DFT results

PBEsol predicts that NiAs-type IrSb (uniaxial ε_[1-100] = +3.6%, ε<sub>⊥</sub> = 0) has a density of states within about 0.2 eV of the Fermi level of 0.526 states/eV per atom, a mean Fermi velocity of 6.909 10⁵ m/s, an energy relative to the unstrained cell of 17.88 meV/atom and a uniaxial stress, positive in tension of 7.979 GPa.

PET-OMat-S (machine-learned potential) gives CaPd<sub>2</sub>AsP<sub>3</sub> (Imm2) ((001) plane strained biaxially by +2.4%) an energy relative to the unstrained cell of 9.924 meV/atom and a mean in-plane stress, positive in tension of 3.105 GPa.

HSE06 predicts that TaCr<sub>2</sub> (Fd-3m) ((111) plane strained biaxially by +2.25%) has a computed band gap of 0.00 eV.

DSH gives KMgCuSe2 (P2/c) (at 2 GPa) a computed smallest direct gap of 4.192 eV.

PET-OMat-S (machine-learned potential) predicts that Sc<sub>6</sub>RhP<sub>2</sub> (P-62m) (remark: without LO-TO splitting) has a highest zone-center phonon frequency of 275 cm⁻¹.

rev-vdW-DF2 gives AuBiTe2 (R-3m) a formation energy of -0.06 eV per atom.

MACE-MPA-0 (machine-learned potential) gives PdAl<sub>2</sub> (P-62m) a lowest optical phonon at the zone centre (negative if imaginary) of 59.86 cm⁻¹.

When AgAl (R-3m) is measured, the volume is 17.18 Å³/atom (diffraction). r2SCAN predicts that AgAl (P4/mmm) has a volume of 16.5 Å³ per atom.

HSE06 predicts that SrMgPt<sub>2</sub>Ga<sub>4</sub> (Amm2) has a density of states within about 0.2 eV of the Fermi level of 0.271 states/eV per atom.

PET-OMAD-S (machine-learned potential) predicts that CaZrSb (P4/nmm) has a bulk modulus of 58 GPa.

Experimentally, NbPt2 (Immm) has a volume of 15.60 Å³/atom (diffraction). r2SCAN+SOC gives NbPt2 (I4/mmm) a volume of 16.2 Å³ per atom.

SOGGA11 gives Cs<sub>2</sub>CoS<sub>2</sub>F (P-3m1) (+0.75% [0001] uniaxial strain) an energy relative to the unstrained cell of 0.109 meV/atom and a uniaxial stress, positive in tension of 0.408 GPa.